1. cubic CaF2, (001)-plane biaxial strain: +1%: GW (G0W0@PBE) computed band gap 10.44 eV [experimental value: unstrained CaF2 (fluorite, Fm-3m): band gap 12.2 eV (low temperature)]
2. CSi3 in P3m1, #156: PBEsol (remark: without LO-TO splitting) top optical phonon 705 cm⁻¹
3. BAl3As4 in Amm2, #38: MACE-MPA-0 (machine-learned potential) volume 21.1 Å³ per atom
4. Lu2SiGe in Pmn21, #31: SevenNet-l3i5 (machine-learned potential) bulk modulus 94 GPa
5. monoclinic HfO2 in P21/c: PBE elastic Debye temperature 460.7 K [experimental value: Debye temperature 484 K (polycrystal, from elastic constants, from sonic-resonance elastic moduli)]
6. Ni11Ge2Se4 in P4mm, #99, (001)-plane biaxial strain: -2.4%: LDA computed band gap 0.00 eV
7. InCuF4 in Cmmm, #65, applied [010]–[100] shear of +5.4%: r²SCAN (remark: doubtful) density of states within about 0.2 eV of the Fermi level 0.243 states/eV per atom, spin polarisation near the Fermi level -78.57 %
8. InGa3N4 in P3m1, -0.8% uniaxial strain along [0001]: MACE-MPA-0 (machine-learned potential) energy relative to the unstrained cell 0.735 meV/atom, uniaxial stress, positive in tension -2.316 GPa
9. SrRuO3 in I4/mcm: PBE net moment 0.38 μB per atom [experimental value: SrRuO3 (orthorhombic perovskite, Pnma): saturation moment per atom 0.28 μB]
10. TaS2, freestanding sheet, biaxially strained in plane by +2%: r²SCAN (remark: without LO-TO splitting) top optical phonon 393 cm⁻¹
11. LaCuCs2Cl6 in Fm-3m, #225, P = 2 GPa: PBE+D3 computed band gap 2.41 eV
12. InS in C2/m: PET-MAD-S 1.6+D3(BJ) (machine-learned potential) (remark: without LO-TO splitting) top optical phonon 305 cm⁻¹ [experimental value: InS (Pnnm): highest zone-centre phonon 317.6 cm⁻¹ (single crystal, 300 K, Raman scattering)]
13. CuCdS2 in P3m1, #156: PET-MAD-S 1.6 (machine-learned potential) lowest optical phonon at the zone centre (negative if imaginary) 28.32 cm⁻¹
14. Ag4CsSe3 in P4/mmm, #123: r²SCAN density of states at the Fermi level 0.381 states/eV per atom
15. CoFe in P-6m2, +2.25% shear strain between [0001] and [11-20]: PBE (remark: not the ground state) net moment 2.04 μB per atom [experimental value: unstrained CoFe (ordered CsCl type, Pm-3m): saturation moment per atom 2.5 μB (298 K, atomically ordered, approximate value)]
16. ZnMgSe2 in P3m1, #156, (0001)-plane biaxial strain: -0.8%: PBEsol lowest optical phonon at the zone centre (negative if imaginary) 49.65 cm⁻¹, mean electronic relative permittivity 5.971